DFT results

crystal  symmetry  functional  result  expt.
tetragonal Sr₃GaSbO₇  #107  HSE06 with spin-orbit coupling  HSE06 spin splitting at the conduction band minimum 0.000 meV; bandgap calculated using HSE06 with SOC 3.14 eV; VBM spin splitting (HSE06) 0.000 meV; HSE06 valence-band-edge Rashba constant 0.00 eV Å; HSE06 conduction-band-edge Rashba constant 0.028 eV Å; HSE06 lowest direct band gap minus fundamental band gap, both including spin–orbit coupling 0.57 eV  -
tetragonal nitrogen  #136  HSE06 with spin-orbit coupling  HSE06 spin splitting at the conduction band minimum 0.000 meV; bandgap calculated using HSE06 with SOC 9.18 eV; VBM spin splitting (HSE06) 0.000 meV; HSE06 k-linear spin-splitting coefficient at the VBM 0.00 eV Å; CBM k-linear spin-splitting strength (HSE06+SOC) 0.00 eV Å; HSE06 lowest direct band gap minus fundamental band gap, both including spin–orbit coupling 0.21 eV  N2 (Pa-3): optical gap 8.5 eV (film, 6 K, VUV absorption)
orthorhombic NaCu₂NbS₄  #40  HSE06 with spin-orbit coupling  HSE06 spin splitting at the conduction band minimum 0.000 meV; bandgap calculated using HSE06 with SOC 2.70 eV; VBM spin splitting (HSE06) 0.000 meV; HSE06 k-linear spin-splitting coefficient at the VBM 0.01 eV Å; HSE06 lowest direct band gap minus fundamental band gap, both including spin–orbit coupling 0.02 eV; valley splitting at the valence band maximum (HSE06) 0.000 meV  -
tetragonal Ca₃GaSbO₇  #107  HSE06 with spin-orbit coupling  HSE06 spin splitting at the conduction band minimum 0.000 meV; bandgap calculated using HSE06 with SOC 3.73 eV; VBM spin splitting (HSE06) 0.000 meV; HSE06 valence-band-edge Rashba constant 0.01 eV Å; HSE06 conduction-band-edge Rashba constant 0.0248 eV Å; HSE06 lowest direct band gap minus fundamental band gap, both including spin–orbit coupling 0.58 eV  -